Calculated properties

* Ca1 O6 Pb1 Ti1 Zr1 (Pmm2, No. 25): MACE-MPA-0 (machine-learned potential) (remark: doubtful: it relaxed to a cell whose proportions differ from the given one's by over 8%; without LO-TO splitting) highest zone-center phonon 745 cm⁻¹
* Mg1 Na2 Se2 (Ibam, No. 72), +1.2% [001] uniaxial strain: PBEsol (remark: without LO-TO splitting) highest zone-center phonon 350 cm⁻¹
* θ-TaN (P-6m2), +3.6% uniaxial strain along [0001], other dimensions held: r2SCAN (remark: without LO-TO splitting) highest zone-center phonon 489 cm⁻¹
* Li2 Sn1 (Fm-3m, No. 225): optB86b-vdW (remark: without LO-TO splitting) highest zone-center phonon 276 cm⁻¹
* Br2 I1 Rb1 Sn1 (P4/mmm, No. 123): PET-OMAD-S (machine-learned potential) (remark: without LO-TO splitting) highest zone-center phonon 75 cm⁻¹
* C2 Si1 Ti1 (P63mc, No. 186), biaxially strained by +2% in the (0001) plane, cell otherwise fixed: PET-OMAD-S (machine-learned potential) (remark: without LO-TO splitting) highest zone-center phonon 752 cm⁻¹
* PtCuSn2 (P-3m1): WC (remark: without LO-TO splitting) highest zone-center phonon 226 cm⁻¹
* Hg2 Sr1 Tl1 (Fm-3m, No. 225), lattice fixed to that of NaSrHg2: PET-OMAD-S (machine-learned potential) (remark: without LO-TO splitting) highest zone-center phonon 104 cm⁻¹
* Al2 Ga1 Sb3 (I-4m2, No. 119), -0.5% [001] uniaxial strain: PBE (remark: without LO-TO splitting) highest zone-center phonon 326 cm⁻¹
* Cl3 Rb1 V1 (P63/mmc, No. 194): MACE-MPA-0 (machine-learned potential) (remark: without LO-TO splitting) highest zone-center phonon 256 cm⁻¹
* ordered W0.5Mo0.5 (Cmmm, No. 65), (010) biaxial strain, ε = +2%: PET-OMat-S (machine-learned potential) (remark: without LO-TO splitting) highest zone-center phonon 228 cm⁻¹
* germanium telluride (Fm-3m, No. 225), lattice fixed to that of MnTe: SevenNet-l3i5 (machine-learned potential) (remark: without LO-TO splitting) highest zone-center phonon 59 cm⁻¹; vs experiment: unstrained GeTe (rhombohedral ferroelectric, R3m): highest zone-centre phonon = 127 cm⁻¹ (Raman scattering)